| compound | space group | system | functional | remark | result | observed |
|---|---|---|---|---|---|---|
| LiInO₂ | #166 | (11-20) facet, 4.8 Å film | PBE0@PBE | - | CBM depth below vacuum 3.29 eV | - |
| Na₂PS₃ | #12 | neutral P interstitial, 36-atom cell | GGA-PBEsol | - | maximum atomic displacement in the host lattice 0.159 Å | - |
| HfGeO4 | I41/a | (001) surface, 5.2 Å film | GGA-PBE | - | specific surface energy 0.95 J m⁻² | - |
| pyrite-type PdSe₂ | - | (001) facet, 9.4 Å film | r²SCAN | - | density of states within about 0.2 eV of the Fermi energy 0.393 states/eV per atom | - |
| BaSrCl4 | P4/mmm | - | GGA-PBEsol | - | lattice parameter a 4.995 Å; c lattice constant 7.111 Å | - |
| alpha-MoTe₂ | - | Sb dopant on a Te site, 1 in 16 | optB88-vdW | doubtful: it includes the strain energy of another functional's geometry | substitution energy E_sub 1.13 eV | - |
| RuTi | - | (110) film, about 9 Å thick | LDA | - | lattice parameter a 3.022 Å; b-axis lattice constant 4.273 Å; mean NN distance 2.557 Å; separation of the outermost nuclei along the surface normal 6.420 Å | - |
| TaWN2 | Imm2 | - | GGA-PBE | - | density of states within about 0.2 eV of the Fermi energy 0.355 states/eV per atom; mean Fermi velocity ⟨vF⟩ 5.361 10⁵ m/s | - |
| In₂AlNP₂ | #156 | (11-20) facet, 3.8 Å film | GGA-PBEsol | - | specific surface energy 0.60 J m⁻² | - |
| Fe₆PtPd | #123 | neutral Pt-on-Pd antisite, 32-atom cell, from the pure elements | PET-OMat-S (machine-learned potential) | - | E_form -0.59 eV | - |
| TaMoS₂Te₂ | #187 | neutral Mo-on-Ta antisite, 24-atom cell | PBE+D3(BJ) | - | mean outward relaxation of the nearest neighbours around the defect -0.060 Å; maximum atomic displacement in the host lattice 0.064 Å | - |
| fluorite-type Al₂Cu | - | (110) facet, 10.1 Å film | LDA | doubtful: it includes the strain energy of another functional's geometry | specific surface energy 1.52 J m⁻² | - |
| α-Li₃N | - | under +1% of biaxial strain in the (0001) plane | GGA-PBEsol | - | lattice parameter a 3.645 Å; c lattice constant 3.845 Å | unstrained Li3N (hexagonal, P6/mmm): a = 3.658 Å |
| B₄N₂PAs | #156 | (11-20) facet, 7.4 Å film | GGA-PBE | doubtful: the cells may differ in a second way, such as a distortion that only some of them made, so their differences needn't come from the stated change | IP 4.51 eV | - |
| Sn₂PbSi₂Ge₅ | #5 | - | GFN1-xTB (tight binding) | - | shear modulus (VRH average) 27.14 GPa; VRH-averaged elastic modulus E 71.81 GPa; max. Γ phonon freq. (computed cell) 334.0 cm⁻¹ | - |
| YScAlN₃ | #10 | - | MACE-MPA-0 (machine-learned potential) | - | θD from the mean sound velocity 695.4 K | - |
| FeNbSe4 | Cm | sheet, 1 layer | LDA | - | work function φ 4.97 eV | - |
| FeCu | #123 | (110) facet, 7.0 Å film | GGA-PBEsol | - | net spin moment 1.36 μB/atom | - |
| SrIn2As2 | P63/mmc | Pb substituting for As, 1 in 12 | r²SCAN | - | lattice parameter a 4.303 Å; c lattice constant 18.14 Å; average of the 3 shortest interatomic distances from the doping site 2.838 Å; ΔV_atom/V_atom 1.850 % | - |
| TaWMoSi₆ | #8 | neutral H in an interstitial position, 27-atom cell | r²SCAN | - | density of states within about 0.4 eV of the Fermi energy 0.183 states/eV per atom | - |
| PtPd₃Ni₂Si₃ | #38 | (010) facet, 15.8 Å film | r²SCAN | - | specific surface energy 1.98 J m⁻² | - |
| TaNbO5 | C2/m | neutral Ta vacancy, 28-atom cell | GGA-PBE | doubtful: the moment doesn't fit the electron count, so bands are partly filled on this k-mesh | net spin magnetization integrated over the cell 0.786 Bohr magnetons; maximum site-projected spin moment 0.401 Bohr magnetons | - |
| Li₅ScN₂Te | #123 | - | LDA | - | lattice parameter a 4.081 Å; c lattice constant 7.961 Å | - |
| rock-salt MgS | Fm-3m | - | GGA-PBE | - | mean atomic volume 17.8 Å³/atom | volume = 17.61 Å³/atom (diffraction) |
| SnCdTe₂ | #166 | (11-20) facet, 8.7 Å film | GGA-PBEsol | - | specific surface energy 0.32 J m⁻² | - |
| NbRuAl₂ | #119 | (100) facet, 7.9 Å film | GGA-PBEsol | - | mean NN distance 2.582 Å; separation of the film's two opposite outermost atomic planes 6.149 Å; closest atom–atom distance 2.516 Å | - |
| antifluorite K₂Te | - | (111) facet, 9.5 Å film | HSE06@PBE | - | calculated energy band gap 2.73 eV | - |
| ordered Cd₀.₅Hg₀.₅S | #160 | (11-20) facet, 6.3 Å film | SevenNet-0 (machine-learned potential) | - | specific surface energy 0.27 J m⁻² | - |
| MnSeO₃ | #62 | (100) facet, 6.0 Å film | r²SCAN | not the ground state | IP 5.80 eV | - |
| ordered Sc₀.₆Al₀.₄N | #12 | - | LDA | - | directionally averaged hole effective mass (harmonic mean) 0.424 m₀ | - |
| ordered Hf₀.₅Zr₀.₅N | #164 | Bi dopant on a Hf site, 1 in 8 | PET-MAD-S 1.6 (machine-learned potential) | - | substitution energy E_sub 7.07 eV | - |
| Ga₂NP | #160 | S dopant on a N site, 1 in 7 | rSCAN | doubtful: it includes the strain energy of another functional's geometry | substitution energy E_sub -0.99 eV | - |